When MgPd5S [No. 123] is calculated with r2SCAN, for the best-conducting or the mean polarisation (remark: above a zero of ε1 at 0.52 eV that is too damped to count), the first plasmon energy Ep (best-conducting or mean polarisation) is 17.35 eV.

We ran HSE06 on HfTiSnO6 [No. 14] and found that its calculated smallest direct band-gap energy Eg,dir is 4.55 eV.

We ran r2SCAN+rVV10 on ordered NaSn0.5Ge0.5Br3 [No. 146] and found that its maximum thickness-mode coupling k_t² for longitudinal bulk acoustic waves is 39.9 %, its largest d33 over all crystal orientations is 62.4 pC/N, its e33,max is 0.98 C m⁻², its max. clamped-film piezoelectric constant e31,f is 0.34 C m⁻², its largest g33 over all crystal orientations is 422.3 mV m/N and its maximum energy harvesting figure of merit e31,f²/ε is 0.9 GPa.

When Pd2AgZn (103) [No. 123] is calculated with r2SCAN, the electron work function is 4.48 eV.

We ran r2SCAN on Tl2ZnSiTe4 (110) [No. 121] and found that its ionization energy is 4.65 eV.

We ran r2SCAN on η-Ti4Zn2N and found that its formation energy from the elements is -0.71 eV atom⁻¹.

We ran HSE06 on Al2VS4 [No. 166] and found that its calculated E_gap is 1.82 eV.

When Al2O3 (trigonal, R-3c) is measured, the bulk modulus is 251 GPa (polycrystal, 293 K). When Al2O3 [No. 12] is calculated with r2SCAN, the compression modulus is 135 GPa.

When ordered FeSe1.5S0.5 (010) [No. 7] (ISPIN = 1) is calculated with r2SCAN+rVV10, the E_surf is 1.65 J/m^2.

When Ga2IrNb3O12 (012) [No. 14] is calculated with r2SCAN (remark: may be polar), the E_surf is 1.13 J/m^2.

We ran the Boltzmann equation for a metal (r2SCAN, scaled by Ziman's formula, with PBEsol's spin-orbit correction) on NaPtIr2O6 [No. 65] (spin-orbit: if heavy) and found that its phonon-limited resistivity at 77 K from the Ziman formula (r2SCAN, including any spin-orbit correction) is 3.89 μΩ-cm.

We ran r2SCAN+rVV10 on ZnBeTeSe [No. 160] (temperature: 300) and found that its LTC in the direction of easiest heat flow at 300 K from the phonon Boltzmann equation at the r2SCAN level is 23.27 W/(m K), its r2SCAN-BTE orientationally averaged lattice thermal conductivity at 300 K in the isotopically pure limit is 23.97 W/(m K), its four-phonon contribution to the total scattering rate of heat-carrying phonons at 300 K (BTE, r2SCAN) is 11.3 %, its Λ at κ_cum/κL = 0.5 (r2SCAN phonon BTE, 300 K) is 125.4 nm, its κ_lat along the a axis at 300 K from the phonon Boltzmann equation in r2SCAN is 23.27 W/(m K) and its lattice thermal conductivity along the b axis at 300 K (BTE, r2SCAN) is 23.27 W/(m K).

Measurements on GaAlO3 (alloy, R-3c) find a band gap of 6.45 eV (film, XPS energy-loss onset). When monoclinic GaAlO3 [No. 12] is calculated with an optimally tuned hybrid with spin-orbit coupling, the calculated E_gap is 6.54 eV.

When Zn7Ga24O4N26 [No. 44] is calculated with HSE06, the calculated smallest direct band-gap energy Eg,dir is 2.28 eV.

We ran PBEsol, with independent particles on TiIr2Be [No. 225] (gap: HSE06, wavelength: 365, period: 100, width: 30, height: 150) and found that its index of refraction of the film at 365 nm is 4.58 and its k_film(365 nm) is 3.11.

We ran perturbation theory (r2SCAN) on hexagonal antiperovskite Ba3SbN (temperature: 600, bands: hse06, carriers: holes, doping: 19) and found that its ion-clamped dielectric constant passed to AMSET is 9.0.

When Li2Mg2SiTe (01-12) [No. 166] is calculated with r2SCAN, the E_surf is 0.48 J/m^2.

Experimentally, LaMnO3 (Pnma) has a volume of 12.24 Å³/atom (diffraction). We ran r2SCAN on orthorhombic LaMnO3 and found that its cell volume per atom is 12.0 A^3/atom.

When Ag3Sn5P6 [No. 217] (temperature: 300) is calculated with Boltzmann equation in r2SCAN, the average lattice thermal conductivity at 300 K (r2SCAN) is 0.58 W/(m K), the 300 K lattice thermal conductivity (LTC) in the lowest-κ direction from r2SCAN Boltzmann transport calculations is 0.58 W/(m K), the max/min LTC anisotropy at 300 K (DFT-r2SCAN + BTE) is 1.00, the average phonon broadening relative to mode frequency at 300 K from the BTE with the r2SCAN functional is 6.90 % and the relative coherence contribution to the lattice thermal conductivity at 300 K (BTE, r2SCAN) is 41.00 %.

We ran r2SCAN on Sr3ZnSi2O8 [No. 15] and found that its formation energy from the elements is -3.03 eV atom⁻¹.

In the lab, (SF3)(BF4) (phase not stated) shows a formation enthalpy of -2025 kJ/mol, or -2.332 eV/atom (298 K). When (SF3)(BF4) [No. 146] is calculated with optB86b-vdW, the formation energy from the elements is -2.25 eV atom⁻¹.

We ran r2SCAN on ZnGaPS [No. 156] and found that its shear elastic modulus is 45 GPa and its E is 114 GPa.

We ran r2SCAN on ordered LuInTe1.6Se0.4 [No. 160] and found that its cell volume per atom is 32.0 A^3/atom.

As measured, In2Se3 (hexagonal) has a formation enthalpy of -343 kJ/mol. We ran r2SCAN+rVV10 on γ-In2Se3 and found that its formation energy from the elements is -0.67 eV atom⁻¹.

We ran r2SCAN+rVV10 on Sr4Bi3 [No. 220] and found that its net spin moment is 0.00 μB/atom.

When (NO)2(B2F7)(BF4) [C2] is calculated with the Bethe-Salpeter equation for an X-ray absorption spectrum (on r2SCAN's bands), the BSE absorption cross-section at the first O K-edge peak is 9.65 Mb.

When MgTi2O4 [No. 160] (wavelength: 633, thickness: 10) is calculated with r2SCAN, the difference in reflectivity between polarization directions at a wavelength of 633 nm is 69 points, the ⟨σ_abs⟩/V over the 400–700 nm band for a small sphere in H₂O is 9.2 μm² per μm³, the ⟨σ_abs⟩/V over the 700–1350 nm band for a small sphere in H₂O is 23.2 μm² per μm³ and the imaginary part of the interband dielectric function averaged over 800–2500 nm is 12.6.

When CuCmO2 [No. 166] (temperature: 300, grain: 50) is calculated with Boltzmann equation in the hybrid HSE06 (remark: without scattering by spins), the highest-to-lowest directional ratio of lattice thermal conductivity κl at 300 K obtained by solving the BTE with HSE06 is 1.10 and the HSE06 mean lattice thermal conductivity κ_lat at 300 K including boundary scattering in 50 nm grains is 4.6 W/(m K).

We ran r2SCAN on Cu2ZnTiTe4 (111) [No. 111] and found that its E_surf is 0.42 J/m^2.

We ran r2SCAN on Ba2HgTaO6 [No. 225] and found that its shear elastic modulus is 29 GPa and its E is 81 GPa.

In experiments on NbGe2 (P6222), the formation enthalpy is -87.1 kJ/mol (hexagonal, 298 K, derived from disproportionation temperature and thermodynamic data). When C40 NbGe2 is calculated with r2SCAN, the formation energy from the elements is -0.33 eV atom⁻¹.

We ran r2SCAN on NaW3O8 [No. 38] and found that its shear elastic modulus is 100 GPa and its E is 260 GPa.